DFT results

Task: estimate the HSE result for MgTe (Fm-3m) (at 2 GPa).
Answer: theoretical band gap 1.07 eV
In the lab, MgTe (F-43m) at ambient pressure shows a band gap of 3.6 eV.

Task: estimate the HISS result for Ga₂SSeTe (Cc, No. 9).
Answer: theoretical smallest direct gap 3.237 eV

Task: estimate the HSE result for Co₂Ge₂Zr (I4/mmm, No. 139).
Answer: bulk modulus 183 GPa

Task: estimate the DD-PBE0 result for alpha-quartz SiO2 (P3221) (-1% biaxial strain in the (0001) plane).
Answer: theoretical smallest direct gap 10.66 eV
When unstrained SiO2 (P42/mnm) is measured, the optical gap is 8.75 eV (single crystal, 290 K, optical absorption threshold).

Task: estimate the GGA-PBEsol result for AlScSi (P6̄2m, No. 189) (remark: without LO-TO splitting).
Answer: highest zone-center phonon 357 cm-1

Q: What does GGA-PBEsol give for Heusler Co₂SnTi?
A: The lowest optical phonon at the zone centre (negative if imaginary) is 201.4 cm⁻¹.

Q: What does r²SCAN+D3(BJ) give for ordered Hf₀.₅Ti₀.₅S₃ (Pm, No. 6)?
A: The density is 4.471 g/cm³, the mean distance to the nearest neighbour is 2.287 Å, the lattice constant a is 5.044 Å, the lattice constant b is 3.502 Å, the lattice constant c is 8.876 Å and the β of the conventional cell is 97.30 °.

Task: estimate the LDA+SOC result for ordered Mg₀.₂₅Cd₀.₅Hg₀.₂₅S₀.₂₅Se₀.₇₅ (Pm, No. 6) (remark: doubtful: it includes the strain energy of another functional's geometry).
Answer: energy of mixing from Cd3HgSSe3 and Mg3HgSSe3 in the Amm2 structure 0.247 meV/atom

Task: estimate the optPBE-vdW result for C₂Mo₂NNb (Amm2, No. 38).
Answer: density of states within about 0.2 eV of the Fermi level 0.202 states/eV per atom

Q: What does r²SCAN give for ordered InP₀.₂Sb₀.₈ (R3m, No. 160) ((0001) biaxial strain, ε = -3%) (remark: without LO-TO splitting)?
A: The highest zone-center phonon is 304 cm-1.

Q: What does r²SCAN+D3(BJ)-ATM give for CO₃Sb (R3̄m, No. 166)?
A: The lowest optical phonon at the zone centre (negative if imaginary) is -159.8 cm⁻¹, the mean electronic relative permittivity is 5.512, the long-wavelength refractive index (mean over directions) is 2.348 and the birefringence (extraordinary less ordinary index) is -0.253.

Task: estimate the HSE12 result for GeO₄Ti (Cc, No. 9) ((100) biaxial strain, ε = +1%).
Answer: theoretical band gap 6.88 eV